First-principles data

SCAN predicts that HfSnO4 (Pmn21) has a computed bandgap energy of 2.92 eV.
r2SCAN meta-GGA predicts that the (010) face of GaAl2P2As (Imm2, No. 44) (slab thickness = 7.8 Å) has a computed bandgap energy of 1.53 eV.
HSE06 hybrid DFT gives Be2Br3Cl (Cm, No. 8) a computed bandgap energy of 6.67 eV.
PBE0@PBE predicts that a 2D slab of 3R-molybdenum ditelluride (R3m, No. 160) (number of layers: 2) has a computed bandgap energy of 2.03 eV. Measurements on MoTe2 (1H hexagonal monolayer, P63/mmc) find a band gap of 1.9 eV (monolayer, film, 9 K, scanning tunneling spectroscopy).
optB88-vdW predicts that the (100) face of MoGeSi (Cmmm, No. 65) (slab thickness = 4.6 Å) has a computed bandgap energy of 0.00 eV.
DFT (PBE) predicts that BaPb2Ti3O9 (P3m1) has a computed bandgap energy of 2.62 eV.
DFT-LDA gives a (001)-oriented film of HfGe2 (hafnium digermanide) (approx. thickness 9 Å, Lu instead of the outermost Hf) a computed bandgap energy of 0.00 eV.
HSE06@PBE predicts that a 2D slab of Bi3SbTe6 (Pm, No. 6) (1 monolayer) has a computed bandgap energy of 1.30 eV.
DFT-LDA gives InGa3O6 (indium gallium oxide) (R3, No. 146) a computed bandgap energy of 2.04 eV. In the lab, (In0.25Ga0.75)2O3 (alloy) shows a band gap of 4.55 eV (film).
HSE06 hybrid DFT gives the (11-20) surface of In2AlAs3 (P3m1) (6.4 Å film) a computed bandgap energy of 1.10 eV.
vdW-DF predicts that the (110) face of NaCl-type strontium telluride (slab thickness = 11.7 Å) has a computed bandgap energy of 1.58 eV. In experiments on bulk SrTe (Fm-3m), the smallest direct gap is 3.6 eV (optical spectroscopy).
HSE06@PBE gives the (100) face of Cd2HgTe3 (cadmium mercury telluride) (I-4m2, No. 119) (slab thickness = 9.4 Å) a computed bandgap energy of 1.64 eV.
DFT (PBEsol) gives the (11-20) face of YZnPO (R-3m, No. 166) (slab thickness = 7.7 Å) a computed bandgap energy of 1.41 eV.
HSE06 hybrid DFT predicts that the (010) face of SnSi2Ge3 (Cm, No. 8) (4.0 Å slab, dangling bonds saturated with H) has a computed bandgap energy of 2.75 eV.
optB88-vdW gives the (101) face of Bi2O2Se (bismuth oxyselenide) (I4/mmm, No. 139) (slab thickness = 7.4 Å) a computed bandgap energy of 1.72 eV.
HSE03 gives the (001) surface of tetragonal scheelite BiVO4 (I41/a) (11.6 Å film) a computed bandgap energy of 3.11 eV.
PBEsol0 gives Cd4Hg2Se5S (P3m1, No. 156) a computed bandgap energy of 1.17 eV.
WC predicts that Mg2GeSiN4 (Pc, No. 7) has a computed bandgap energy of 3.17 eV.
HSE06@PBE gives a 2D slab of In6TeSe3S2 a computed bandgap energy of 2.42 eV.
HSE06@PBE gives the (11-20) surface of MgZnSe2 (R3m) (4.1 Å film) a computed bandgap energy of 3.68 eV.
DFT (PBE) predicts that the (110) face of Zn2SO (P4/mmm, No. 123) (slab thickness = 7.1 Å) has a computed bandgap energy of 0.50 eV. Experiment gives ZnO0.5S0.5 (alloy) a band gap of 2.6 eV (films by pulsed laser deposition and ALD).
HSE06 hybrid DFT predicts that the (001) face of HfVO4 (hafnium vanadium oxide) (P21, No. 4) (slab thickness = 9.9 Å) (remark: doubtful: the step to a band edge, which was taken from another method's bands, may not hold here) has a computed bandgap energy of 2.06 eV.
DFT (PBE) gives PtPdGe2 (Pmn21) a computed bandgap energy of 0.00 eV.
DFT (PBEsol) predicts that Sc3CdC (scandium cadmium carbide) (Pm-3m, No. 221) has a computed bandgap energy of 0.00 eV.
DFT (PBEsol) gives the (010) face of Cu2GeSe3 (copper germanium selenide) (Cc, No. 9) (slab thickness = 17.6 Å) (remark: doubtful: the gap is so narrow that the bands may be crossed or inverted) a computed bandgap energy of 0.07 eV. As measured, bulk Cu2GeSe3 (Cc) has a band gap of 0.81 eV (300 K, optical absorption edge).
DFT-LDA gives a 2D slab of SnGeSeTe (Pmc21, No. 26) (1 monolayer) a computed bandgap energy of 0.78 eV.
LAK gives pyrite-type PdS2 (Pa-3) a computed bandgap energy of 0.00 eV. Experiment gives PdS2 (Pbca) a band gap of 0.7 eV.
GLLB-SC predicts that the (110) surface of zinc-blende GaP (F-43m) (5.8 Å film) has a computed bandgap energy of 1.26 eV. As measured, bulk GaP (F-43m) has a band gap of 2.26 eV (300 K).
PBE0 predicts that In4Se3S (R3m) has a computed bandgap energy of 1.62 eV.
HSE06@PBE predicts that Ge3Sn2SiN8 (C2, No. 5) has a computed bandgap energy of 2.37 eV.
HSEsol gives a (11-20) film of PdAu (about 8 Å thick, with Ag for the outermost Au) a computed bandgap energy of 0.00 eV.
HSEsol predicts that a 2D slab of Bi2Te3 (bismuth telluride) (R-3m, No. 166) (number of layers: 2) has a computed bandgap energy of 0.87 eV. Experiment gives Bi2Te3 (R-3m) a band gap of 0.1 eV (film, 2 layers, Scanning tunnelling spectroscopy).